A (100) slab of ordered Sn0.25Si0.75 (space group Fmm2) (8.1 Å film, hydrogen-capped) was studied in PW91, where its calculated smallest direct gap equals 1.288 eV.

Experiment gives Ni3Fe (Pm-3m) a volume of 11.14 Å³/atom (diffraction). L12 Ni3Fe (space group Pm-3m) was studied in EAM (force field), where its volume equals 10.4 Å³/atom.

Within DFT (LDA), a neutral missing hafnium atom (v_{Hf}) (site 1 of 2) in BaSr2Hf3O9 (space group P4/mmm) (30-atom cell, from the pure elements) (remark: doubtful: it includes the strain energy of another functional's geometry) is found to have a formation energy of 17.92 eV.

As measured, BN (hexagonal, trilayer, P63/mmc) has a band gap of 6.2 eV (few layers, doped, 3 layers, 4.7 K, scanning tunnelling spectroscopy). An isolated sheet of boron nitride (space group Fmm2) (1 layer) was studied in HSE03, where its calculated band gap equals 5.42 eV.

In experiments on bulk ScN (Fm-3m), the band gap is 0.9 eV. Within DFT-PBE, the (001) surface of rock-salt ScN (space group Fm-3m) (8.9 Å film) (remark: doubtful: so small a gap may close between the k-points) is found to have a calculated band gap of 0.05 eV.

Within DFT (LDA), F substituting for O in CsAlO2 (space group Fd-3m) (1 in 16) is found to have a lattice constant a of 8.097 Å, a mean distance from the doped site to its 2 nearest neighbours of 1.864 Å and a change in volume per atom of 1.438 %.

Within DFT (LDA), a neutral niobium antisite on the molybdenum site (Nb_{Mo}) in NbMoS4 (space group P-6m2) (24-atom cell) (remark: doubtful) is found to have a density of states within about 0.4 eV of the Fermi level of 0.483 states/eV per atom.

Within DFT-PBEsol, BaTaS3 (space group P63/mmc) is found to have a density of states within about 0.2 eV of the Fermi level of 0.260 states/eV per atom.

NaLiSi4N6 (space group Cm) was studied in optB88-vdW, where its mean electron effective mass equals 0.44 m_e.

Within DFT (LDA), Hf2Ti4C3N3 (space group Cm) (remark: doubtful: it includes the strain energy of another functional's geometry) is found to have a formation energy of -1.56 eV/atom.

A (010) slab of diaspore-type ScHO2 (4.9 Å film) was studied in DFT (LDA), where its electron affinity equals 2.23 eV.

ordered Zr0.5Ti0.5Si2 (space group F222) was studied in DFT-PBEsol, where its formation energy equals -0.63 eV/atom.

Nb2CN (space group R-3m) was studied in DFT-PBEsol, where its density of states within about 0.2 eV of the Fermi level equals 0.314 states/eV per atom and its mean Fermi velocity equals 7.262 10⁵ m/s.

When SiO2 (quartz, P3121) is measured, the band gap is 9.0 eV (approximate). Within DFT-HSE06, alpha-cristobalite silicon dioxide is found to have a calculated band gap of 7.36 eV.

A (110) slab of beta-YDS (10.7 Å film) was studied in HSE03, where its calculated smallest direct gap equals 5.575 eV.

Within SevenNet-l3i5 (machine-learned potential), germanium on the gallium site (Ge_{Ga}) in β-HGaO2 (space group Pmn21) (1 in 8) is found to have a substitution energy of 1.79 eV.